Simulation summary

Al₆CuPt₂ (P3̄m1)
functional: TM
DOS within ~0.2 eV of EF: 0.340 states/eV per atom

Be₂Na₂AsP (C2/m)
functional: GGA-PBEsol
remark: doubtful
static dielectric constant: 11.9

Hf2S (P-3m1)
functional: PET-OMAD-S (machine-learned potential)
remark: without LO-TO splitting
maximum zone-center phonon frequency (no LO-TO splitting): 365 cm-1

indium orthovanadate (InVO₄) (Pnc2)
functional: GGA-PBEsol
volume per atom: 11.3 Å3/atom
experiment: InVO4 (Cmcm): volume 13.53 Å³/atom (diffraction)